We ran DFT-PBEsol on trigonal MoNbSSe3 (space group P3m1) ((0001) in-plane biaxial strain of -3%) and found that its density of states at the Fermi level is 0.508 states/eV per atom. We ran DFT-r2SCAN on orthorhombic Cu5NiSn2 (space group Pmm2) and found that its density of states at the Fermi level is 0.334 states/eV per atom. When tetragonal AgNNa2 (space group P4/mmm) is calculated with DFT-PBEsol, the density of states at the Fermi level is 0.270 states/eV per atom, the Fermi velocity averaged over the Fermi surface is 2.398 10⁵ m/s, the modulus of rigidity (Hill average) is 17.27 GPa, the Hill Young's modulus EH is 44.79 GPa, the stiffness matrix element C11 is 62.75 GPa and the stiffness matrix element C12 is 4.94 GPa. We ran DFT-r2SCAN on hexagonal vanadium nitride (space group P63mc) (pressurized to 9 GPa) and found that its density of states at the Fermi level is 0.391 states/eV per atom and its Fermi velocity averaged over the Fermi surface is 2.521 10⁵ m/s. We ran PBE+D3(BJ) on orthorhombic AlCuP2Zn (space group Pmmm) and found that its density of states at the Fermi level is 0.396 states/eV per atom. We ran optB88-vdW on HfSnSe4 (space group P2/m) and found that its density of states at the Fermi level is 0.270 states/eV per atom. When RhSn (space group P63/mmc) is calculated with DFT-r2SCAN, the density of states at the Fermi level is 0.332 states/eV per atom and the Fermi velocity averaged over the Fermi surface is 8.596 10⁵ m/s. When fcc nickel is calculated with DFT-PBEsol, the density of states at the Fermi level is 1.616 states/eV per atom, the Fermi velocity averaged over the Fermi surface is 3.056 10⁵ m/s, the spin polarization around the Fermi energy is -79.60 %, the modulus of rigidity (Hill average) is 111.6 GPa, the Hill Young's modulus EH is 288.6 GPa and the stiffness matrix element C11 is 325.2 GPa. Experimentally, it has a shear modulus of 80 GPa, a Young's modulus of 205 GPa (fcc, 288 K) and a C11 of 248.1 GPa (single crystal, 300 K).